BaNb2O6 (C2221): theory against experiment

### Volume
| source | value | notes |
|---|---|---|
| r2SCAN meta-GGA | 13.79 Å³/atom | calculated |
| r2SCANh | 13.71 Å³/atom | calculated |
| HSE06 hybrid DFT | 13.8 Å³/atom | calculated |
| expt. | 13.76 Å³/atom | diffraction |

### Band gap
| source | value | notes |
|---|---|---|
| r2SCAN meta-GGA | 3.45 eV | calculated |
| GW (G0W0 from r2SCAN) | 4.75 eV | calculated |
| r2SCANh | 4.33 eV | calculated |
| HSE06 hybrid DFT | 4.45 eV | calculated |
| expt. | 3.77 eV | powder, diffuse reflectance |
| expt. | 3.84 eV | powder, diffuse reflectance |